Computed values

Compound; Symmetry; Case; Theory; Remark; Result; observed
Pt2NiCd; C2/m; -; DFT (LDA); -; "mean density of states in a window of roughly ±0.2 eV centred on E_F 0.968 states/eV per atom; average band velocity magnitude at E_F 3.364 10⁵ m/s"; -
antifluorite Rb2S; Fm-3m; -3% biaxial strain in the (001) plane; DFT-PBE; -; static dielectric constant κ 6.1; -
TiCdO3; #161; -; vdW-DF2; -; formation energy from the elements -2.55 eV per atom; TiCdO3 (phase not stated): formation enthalpy = -1231.8 kJ/mol, or -2.5535 eV/atom (298 K)
MoTaS3Se; #156; -2% (0001) biaxial strain; rev-vdW-DF2; -; mean density of states in a window of roughly ±0.2 eV centred on E_F 0.456 states/eV per atom; -
Co2RhTa; #123; -; r2SCAN+rVV10; -; lowest zone-center optical phonon frequency (negative if imaginary) 142.1 cm^-1; -
half-Heusler TiPtSn; F-43m; -1.5% biaxial strain in the (001) plane; DFT-PBEsol; -; "strain energy E_s 5.855 meV per atom; direction-averaged in-plane stress σ_ip (positive for tension) -3.151 GPa"; -
beta-tridymite SiO2; P63/mmc; -; DFT-r2SCAN; -; average volume per atom 16.9 Å³/atom; volume = 15.23 Å³/atom (diffraction)
La2S2Te; I4/mmm; at 6 GPa; DFT-PBE; -; computed band-gap energy 0.86 eV; -
SnSi5Ge6; #5; -; GFN1-xTB (tight binding); -; lowest zone-center optical phonon frequency (negative if imaginary) 55.82 cm^-1; -
TaGa; #65; -3% axial strain in the [010] direction; DFT-PBE; -; "longest Ga bond length in the first coordination shell 3.002 Å; mean ε_trans 1.123 %"; -
Ba3B; P63/mcm; on the lattice of Ba3C; PBE+D3(BJ); -; computed band-gap energy 0.00 eV; -
GaS; P-6m2; -1.5% biaxial strain in the (0001) plane; PBE+D3(BJ); -; relative change in the (0001) interplanar spacing 0.760 %; -
In4PAs2Sb; Amm2; +1.6% uniaxial strain along [010]; GFN1-xTB (tight binding); -; average volume per atom 29.2 Å³/atom; -
TaHfSe4; #10; +1.2% (100) biaxial strain; DFT-PBE; -; mean density of states in a window of roughly ±0.2 eV centred on E_F 0.360 states/eV per atom; -
MoSTe; -; 2D sheet; DFT-PBEsol; doubtful; electron affinity (EA) 3.40 eV; -
Ti2ZrBa3O9; #38; -; DFT-PBEsol; -; formation energy from the elements -3.31 eV per atom; -
CrNbZrN3; #44; -2.25% (001) biaxial strain; DFT-PBEsol; -; computed band-gap energy 0.00 eV; -
Si2GeSn; P3m1; +2.4% biaxial strain in the (10-10) plane; PET-MAD-S 1.6 (machine-learned potential); -; average volume per atom 25.1 Å³/atom; -
ordered TlGaS0.75Se1.25; #156; +1% (0001) biaxial strain; PBE+D3(BJ); -; "strain energy E_s 1.055 meV per atom; direction-averaged in-plane stress σ_ip (positive for tension) 0.692 GPa"; -
Al3YLa2O9; #123; -; DFT-PBEsol; doubtful: it includes the strain energy of another functional's geometry; formation energy from the elements -3.41 eV per atom; -
3R-MoS2; R3m; +0.75% shear strain between [0001] and [11-20]; DFT (LDA); -; "hole conductivity effective mass (directional harmonic mean) 0.653 mₑ; strain energy E_s 0.073 meV per atom; tangential stress 0.194 GPa"; unstrained MoS2 (2H, P63/mmc): hole mass = 0.8 m_e (in the basal plane, 20 K, ARPES)
cubic TiBaO3; -; (001) in-plane biaxial strain of +3%, no out-of-plane cell relaxation; LAK; -; computed band-gap energy 2.04 eV; unstrained TiBaO3 (Pm-3m): band gap = 3.41 eV (thermal gap from high-temperature equilibrium conductivity (above 600 C), conductivity minimum vs PO2)
La3Pt3Sb4; I-43d; -; DFT-r2SCAN; -; mean density of states in a window of roughly ±0.4 eV centred on E_F 0.774 states/eV per atom; -
V3Ti3GeSi2; #189; -; MACE-MPA-0 (machine-learned potential); -; bulk modulus K 144 GPa; -